Simulation summary

## In2AlNSb2 (I-4m2)
GGA-PBEsol results
volume: 25 Å³/atom

## Ga1 Ge1 Nb6 (Pm-3)
MACE-MPA-0 (machine-learned potential) results
volume: 17 Å³/atom

## Al5 As2 Ga1 P4 (Pm)
GGA-PBE results
volume: 22 Å³/atom

## Cl1 Cu3 S3 Te1 (R3m)
GGA-PBE results
volume: 21 Å³/atom
observed: volume 20.25 Å³/atom (diffraction)

## In1 O3 Sc1 (R-3)
r²SCAN results
volume: 12 Å³/atom

## zinc blende MgSe (F-43m)
GGA-PBEsol results
volume: 26 Å³/atom

## CdZnSe2 (R3m)
Stillinger-Weber (force field) results
volume: 25 Å³/atom

## H4Pb2CuO4Cl2 (P4mm)
GGA-PBEsol results
volume: 14 Å³/atom
observed: volume 14.63 Å³/atom (diffraction)